According to GGA-PBEsol, MgZnCd₂Te₂Se₂ (Cm) has a bulk modulus of 47 GPa.
At the DFT-LDA level, Rb2Ag2SeTe (P-6m2) (-3% biaxial strain in the (10-10) plane, other dimensions held) shows a lowest optical phonon at the zone centre (negative if imaginary) of 42.85 cm⁻¹.
At the N12-SX level, Cd3Zn3S4Se2 (P3m1) shows a calculated smallest direct gap of 2.321 eV.
According to HSE06 hybrid DFT, RuMoSi4C6 (P3m1) has a bulk modulus of 233 GPa.
According to GGA-PBEsol, Ta₂WCo (Fm3̄m) has an elastic constant C12 of 175.4 GPa, an elastic constant C44 of 100.6 GPa, a largest spin moment on one atom of 0.944 μB, a Poisson's ratio (Hill average) of 0.318, a longitudinal speed of sound in a polycrystal of 4.770 km/s and a transverse speed of sound in a polycrystal of 2.462 km/s.
At the AM05 level, Rb2MnPbS4 (I-42m) (remark: not the ground state) shows a magnetic moment of 0.0 μB/atom.
According to r2SCAN meta-GGA, CuIrSiS4 (Imma) has a density of 5.881 g/cm³, a mean distance to the nearest neighbour of 2.294 Å, a lattice constant a of 6.838 Å, a lattice constant b of 7.052 Å, a lattice constant c of 9.651 Å and a mean distance from the Si site to its 6 nearest neighbours of 2.332 Å.
At the Stillinger-Weber (force field) level, wurtzite zinc monoselenide (P6₃mc) (ε_biax = -3% in the (101̄0) plane) shows an energy relative to the unstrained cell of 14.19 meV/atom and a mean in-plane stress, positive in tension of -3.547 GPa.
According to r2SCAN0, SnGe₃Si₆ (R3m) (ε_biax = -1.2% in the (0001) plane) has a calculated band gap of 1.2 eV.
At the SevenNet-l3i5 (machine-learned potential) level, MgScCuZn (F4̄3m) shows a volume of 17 Å³/atom.
According to GGA-PBEsol, WAlSe₃S (Amm2) has a formation energy of -0.4 eV/atom.
At the HSE06+D3 level, dimercury difluoride (HgF) (I4/mmm) (at a pressure of 4 GPa) shows a volume of 17 Å³/atom. In experiments on HgF (I4/mmm) at ambient pressure, the volume is 18.25 Å³/atom (diffraction).
According to HSE06 hybrid DFT, Ti3Pt2PdZn2Al (Amm2) has a calculated band gap of 0.0 eV.
At the vdW-DF-C09 level, LaLiOSe (P4/nmm) shows a hole mass (harmonic mean over directions) of 0.592 m_e.
At the r2SCAN+SOC level, InGaAs₂ (P4/nmm) shows a volume of 22 Å³/atom.
At the HSE06 hybrid DFT level, Nb₃Ru₆MnFe₂ (Immm) (remark: doubtful: the average over energy may be far from the value at the Fermi level itself, and can even change the other way) shows a density of states within about 0.4 eV of the Fermi level of 0.265 states/eV per atom.
According to r2SCAN meta-GGA, Ti₅S₄ (I4/m) has a formation energy of -1.4 eV/atom.
According to r2SCAN+SOC, ruthenia (RuO₂) (P4₂/mnm) (ε_biax = +3% in the (110) plane) has a density of states within about 0.2 eV of the Fermi level of 0.521 states/eV per atom, an energy relative to the unstrained cell of 37.31 meV/atom and a mean in-plane stress, positive in tension of 18.08 GPa.
According to GGA-PBEsol, Pb2SbAsO4I2 (Amm2) has a formation energy of -1.1 eV/atom.
At the r2SCAN meta-GGA level, Cs₄Au₃Ag (Pmm2) shows a volume of 41 Å³/atom.
At the PET-OMat-S+D3(BJ) (machine-learned potential) level, Ga₇NP₃As₃ (R3m) shows a bulk modulus of 77 GPa.
According to SevenNet-l3i5 (machine-learned potential), CaCu₂SiS₄ (I4̄2m) ([100] axis strained by +1.6%, remaining dimensions unchanged) (remark: without LO-TO splitting) has a highest zone-center phonon of 479 cm-1.
According to GGA-PBEsol, VRh (P2/m) (ε_biax = +2% in the (001) plane) has a volume of 13 Å³/atom. In the lab, unstrained VRh (P4/mmm) shows a volume of 13.58 Å³/atom (diffraction).
According to HSE06 hybrid DFT, Hf₄Au₄InGa₃ (P4̄3m) (at a pressure of 2 GPa) has a lowest optical phonon at the zone centre (negative if imaginary) of 86.19 cm⁻¹.
According to r2SCAN meta-GGA, Ag₂CoSnS₄ (I4̄2m) (remark: not the ground state; without LO-TO splitting) has a highest zone-center phonon of 324 cm-1.
According to HSEsol, MgZnGa (P6₃/mmc) has a lowest optical phonon at the zone centre (negative if imaginary) of -40.00 cm⁻¹.
At the MACE-MPA-0 (machine-learned potential) level, TiRuPtCu (Pmmm) shows a formation energy of -0.5 eV/atom.
At the HSE06 hybrid DFT level, CsNaLiSb (R3m) shows a formation energy of -0.5 eV/atom.
At the DFT-LDA level, ZnSnBr₆ (R3̄) shows an elastic constant C13 of 26.25 GPa, an elastic constant C33 of 70.74 GPa, an elastic constant C44 of 20.55 GPa, a Poisson's ratio (Hill average) of 0.284, a longitudinal speed of sound in a polycrystal of 3.348 km/s and a transverse speed of sound in a polycrystal of 1.840 km/s.
At the DFT-LDA level, CaHgIn2F10 (P-1) shows a calculated smallest direct gap of 2.451 eV.
At the AM05 level, L10 InMg shows a lowest optical phonon at the zone centre (negative if imaginary) of 146.8 cm⁻¹.
At the HSE06 hybrid DFT level, RhPtCuAl (Pmmm) shows a bulk modulus of 208 GPa.